First-principles data

Task: estimate the PBEsol result for the (100) surface of MnFeNi2 (I-4m2) (5.2 Å film) (remark: not the ground state).
Answer: γ$_{surf}$ 2.48 J m-2

Task: estimate the SevenNet-0 (machine-learned potential) result for Ag$_3$AsO$_4$ (P-43n).
Answer: volume 15.2 Å³ per atom
When Ag3AsO4 (P-43n) is measured, the volume is 14.31 Å³/atom (diffraction).

Q: What does LDA give for a freestanding sheet of NaSbSeTe (Pmn2$_1$) (1 ML)?
A: The valence band maximum below the vacuum level is 4.94 eV.

Q: What does optB88-vdW give for the (100) In$_2$SbAs surface (P-4m2) (6.8 Å slab) (remark: doubtful: it includes the strain energy of another functional's geometry)?
A: The γ$_{surf}$ is 0.55 J m-2.

Task: estimate the WC result for a $\mathrm{Fe_{Ru}}$ center in RuCu$_2$Al$_6$ (P-3m1) (substituted fraction x = 1/4).
Answer: mean density of states in a window of roughly ±0.4 eV centred on E$_F$ 0.426 states/eV per atom, DOS spin polarization near E$_F$ -5.54 %, total spin moment m$_s$ of the cell 0.649 μB and largest on-site spin moment 0.550 μB

Task: estimate the PBEsol result for the (11-20) MoRu surface (P-6m2) (4.1 Å slab).
Answer: mean nearest-neighbour distance 2.516 Å, slab thickness between the outermost nuclei 2.509 Å and shortest nearest-neighbor distance 2.483 Å

Task: estimate the PBEsol result for a $\mathrm{V_{N}}^{0}$ center (site 3 of 4) in WMoN$_2$ (P3m1) (supercell size: 32 atoms, reference: pure elements) (remark: doubtful: it includes the strain energy of another functional's geometry).
Answer: E$_{form}$ 2.19 eV

Q: What does HSE06 give for a freestanding sheet of AlP?
A: The conduction band minimum below the vacuum level is 2.62 eV.

Q: What does PBE give for the (11-20) KMgAs surface (P6$_3$mc) (8.9 Å slab)?
A: The conduction band minimum below the vacuum level is 1.92 eV.

Task: estimate the GLLB-SC result for PbSnI$_4$ (P2/m).
Answer: electron band mass 0.35 m_0

Q: What does PBE+D3(BJ) give for a freestanding sheet of VSeTe (P-3m1) (1 ML) (remark: doubtful)?
A: The valence band maximum below the vacuum level is 5.37 eV.

Task: estimate the PBEsol result for SrEuSi$_4$ (I-4m2) (remark: doubtful).
Answer: mean density of states in a window of roughly ±0.4 eV centred on E$_F$ 1.018 states/eV per atom

Q: What does LDA give for Co3Pd (Pmm2)?
A: The mean density of states in a window of roughly ±0.4 eV centred on E$_F$ is 0.937 states/eV per atom, the DOS spin polarization near E$_F$ is -54.79 % and the largest on-site spin moment is 1.730 μB.

Q: What does PBEsol give for the (110) surface of NaLiO4 (P2/m) (7.6 Å film)?
A: The γ$_{surf}$ is 0.22 J m-2.

Q: What does MACE-MPA-0 (machine-learned potential) give for the (010) TaNbAsP surface (Imm2) (5.1 Å slab)?
A: The γ$_{surf}$ is 2.25 J m-2.

Task: estimate the WC result for CuGaS$_2$ (P3m1) (-4.5% biaxial strain in the (0001) plane) (remark: doubtful: the average over energy may be far from the value at the Fermi level itself, and can even change the other way).
Answer: mean density of states in a window of roughly ±0.4 eV centred on E$_F$ 0.123 states/eV per atom